| Formula | Symmetry | System | experiment | Method | Remark | Result |
|---|---|---|---|---|---|---|
| Sr2HfPbO6 | P4/mmm, #123 | - | - | r2SCAN | - | electron effective mass m* 0.24 m0 |
| Cd2ZnCl6 | C2/m, #12 | +1.6% (010) biaxial strain | - | optB86b-vdW | - | electron effective mass m* 0.38 m0 |
| Cd3MnSe4 | Pmm2, #25 | - | - | MACE-MPA-0 (machine-learned potential) | - | compression modulus 42 GPa |
| LiAlIr4O8 | F-43m | - | - | LDA | doubtful: it includes the strain energy of another functional's geometry | formation energy from the elements -1.2 eV per atom |
| SnGe2C | R3m, #160 | - | - | r2SCAN | doubtful: it includes the strain energy of another functional's geometry | formation energy from the elements 0.5 eV per atom |
| W3Ag2 | Fmmm, #69 | +2.4% (100) biaxial strain | - | PBEsol | - | cell volume per atom 16 Å³/atom |
| TaOTe | Cmmm, #65 | - | - | PET-OMat-S (machine-learned potential) | - | cell volume per atom 19 Å³/atom |
| MgZn2Te3 | P3m1, #156 | - | - | HSE06@PBE | - | calculated band-gap energy 2.1 eV |
| CdI2-type hafnium disulfide | - | -1% (0001) biaxial strain | - | PET-MAD-S 1.6+D3(BJ) (machine-learned potential) | - | softest optical mode frequency at q = 0 (negative if unstable) 171.4 cm^-1 |
| CoZnOS | P3m1, #156 | - | - | LDA+U | - | calculated band-gap energy 0.2 eV |
| TiNbCSi | R3m, #160 | - | - | PET-OMAD-S (machine-learned potential) | - | compression modulus 172 GPa |
| ScGa2AlN4 | P3m1, #156 | pressure: 4 GPa | - | PBE | - | cell volume per atom 12 Å³/atom |
| 39R-silicon carbide | - | +1.5% (11-20) biaxial strain | unstrained SiC (phase not stated): band gap 2.3 eV (298 K, one of two polymorphs) | PBEsol | - | calculated band-gap energy 1.6 eV |
| Al2Pb | P-3m1, #164 | - | - | EAM (force field) | - | polycrystalline shear modulus in the Voigt-Reuss-Hill approximation 10.84 GPa; Hill-averaged Young's modulus 30.64 GPa; C11 73.65 GPa; C12 48.64 GPa; C13 52.08 GPa; C33 76.78 GPa |
| Na3AsSe4 | P-42_1c, #114 | - | - | PET-OMat-S (machine-learned potential) | without LO-TO splitting | highest-frequency Γ mode without LO–TO splitting 290 cm^-1 |
| Sn3ZrS4Se4 | P-3m1, #164 | same cell size and shape as Sn3GeS4Se4 | - | vdW-DF | - | hole effective mass (harmonic mean over directions) 0.625 m0 |
| Cr2OSBr2 | Pmm2, #25 | - | - | r2SCAN+rVV10 | - | calculated band-gap energy 0.8 eV |
| RbZnCO3F | P-6m2 | on the lattice of KZnCO3F | - | GW (G₀W₀@PBE) | - | calculated band-gap energy 3.5 eV |
| Sc5AlN6 | C2/m | +1% biaxial strain in the (001) plane | - | PBE | - | cell volume per atom 11 Å³/atom |
| rock salt mercury telluride | Fm-3m, #225 | - | HgTe (F-43m): volume 33.85 Å³/atom (diffraction) | LDA | - | cell volume per atom 27 Å³/atom |
| VNbO4 | Cmmm | +1% biaxial strain in the (010) plane | - | PBEsol | - | cell volume per atom 11 Å³/atom |
| Cs2K3CuO2Te | P-4m2, #115 | - | - | PBEsol | - | cell volume per atom 32 Å³/atom |
| Co4GeSi3 | R3 | +1.5% biaxial strain in the (0001) plane, other dimensions held | - | HSEsol | - | calculated band-gap energy 0.0 eV |
| PdAu | R-3m, #166 | +1.5% (10-10) biaxial strain | - | PET-MAD-S 1.6 (machine-learned potential) | - | cell volume per atom 16 Å³/atom |
| Zn2InAl3O8 | Cm, #8 | [100] axis strained uniaxially by -1% | - | HSE06@PBE | - | calculated direct band gap 3.999 eV |
| geversite (platinum diantimonide) | - | - | Debye temperature 325 K (single crystal, 300 K, calorimetric, approximate, heat capacity) | PBE | - | Poisson's ratio (Voigt–Reuss–Hill average) 0.278; polycrystalline longitudinal sound velocity 4.145 km/s; shear sound speed (polycrystalline) 2.297 km/s; elastic Debye temperature θ_D 266.4 K |
| MgSnO2 | P4/nmm | - | - | HSE06 | - | calculated direct band gap 2.790 eV |
| ZnCd3O4 | P-43m, #215 | +1% biaxial (001) strain at constant perpendicular cell length | - | PET-OMat-S+D3(BJ) (machine-learned potential) | - | strain energy 2.063 meV/atom; average of the two in-plane principal stresses (tension taken as positive) 2.101 GPa |
| Si3Ge2Sn | Imm2, #44 | +2.4% (001) biaxial strain | - | r2SCAN | - | maximum first-shell Sn–neighbour separation r_max 2.610 Å; strain perpendicular to the (001) plane -1.811 % |
| In6Te | R-3m | - | - | MACE-MPA-0 (machine-learned potential) | - | formation energy from the elements 0.1 eV per atom |
| lanthanum copper oxyselenide | P4/nmm, #129 | - | volume 18.19 Å³/atom (diffraction) | PBE | - | cell volume per atom 18 Å³/atom |
| Fe2Pt3Ni3 | P4mm | +1% biaxial strain in the (001) plane | - | PET-OMat-S (machine-learned potential) | - | cell volume per atom 13 Å³/atom |